Simulation summary

We ran MACE-MPA-0 (machine-learned potential) on Ca3Ga2As4 [C2/c] and found that its K_0 is 48 GPa.
We ran DFT-PBEsol on YTi2InC [P4/mmm] and found that its K_0 is 124 GPa.
When Ta2Mo [Fmmm] is calculated with PET-OMat-S (machine-learned potential), the K_0 is 204 GPa.
When Sr3BiBr3 [Pm-3m] is calculated with HISS, the K_0 is 27 GPa.
When MgTi2Pt2 [Immm] is calculated with DFT-PBEsol, the K_0 is 154 GPa.
We ran SevenNet-l3i5+D3(BJ) (machine-learned potential) on RbLiZn3O4 [Cm] and found that its K_0 is 85 GPa.
When TiMoPtAl [Pmmm] is calculated with SevenNet-0 (machine-learned potential), the K_0 is 199 GPa.
We ran GFN1-xTB (tight binding) on In5P4As [I-4m2] and found that its K_0 is 65 GPa.
We ran PET-MAD-S 1.6 (machine-learned potential) on MgHgPb2P4 [I-4] and found that its K_0 is 56 GPa.
When LiYTe2 [P-3m1] is calculated with MACE-MPA-0 (machine-learned potential), the K_0 is 25 GPa.
We ran PET-MAD-S 1.6 (machine-learned potential) on YScCSe [P63mc] and found that its K_0 is 100 GPa.
We ran DFT-PBEsol on SrAu4In [F-43m] and found that its K_0 is 99 GPa.
When TiNbMn2 [P4/mmm] is calculated with PET-OMat-S (machine-learned potential), the K_0 is 183 GPa.
When TaTi2SiC4 [P3m1] is calculated with HSEsol, the K_0 is 205 GPa.
We ran MACE-MPA-0 (machine-learned potential) on ZrTiNi2Cu2In2 [P-4m2] and found that its K_0 is 131 GPa.
When CrCu3Se4 [P-43m] is calculated with DFT-PBEsol, the K_0 is 39 GPa.
When ScGa2AlN4 [Cmmm] is calculated with PET-MAD-S 1.6 (machine-learned potential), the K_0 is 244 GPa.
We ran DFT-HSE06 on LaCu2Al3 [P6/mmm] and found that its K_0 is 91 GPa.
We ran DFT-r2SCAN on Ca4SeTe3 [Cmmm] and found that its K_0 is 42 GPa.
We ran DFT-PBEsol on YSc6AlN8 [Cmmm] and found that its K_0 is 208 GPa.
When MgZrMn4 [F-43m] is calculated with DFT-PBEsol, the K_0 is 196 GPa.
We ran DFT (LDA) on NaLi3Se2 [P-4m2] and found that its K_0 is 36 GPa.
When molybdenum diphosphide [C2/m] is calculated with DFT-PBEsol, the K_0 is 196 GPa. As measured, MoP2 (Cmc21) has a bulk modulus of 238 GPa (equation-of-state fit to compression data).
When NbPtCuAl [F-43m] is calculated with DFT-PBEsol, the K_0 is 195 GPa.